Calculated properties

Sr2FeTaO6 [P21/c]
functional: GW (G₀W₀@r²SCAN)
theoretical band gap: 3.24 eV
measured: Sr2FeTaO6 (alloy, Pnma): band gap 2.08 eV (nanostructure, diffuse reflectance)

In3AgRh2Mg3 [P-62m]
functional: DFT (r2SCAN)
states at the Fermi level: 0.40 per eV per atom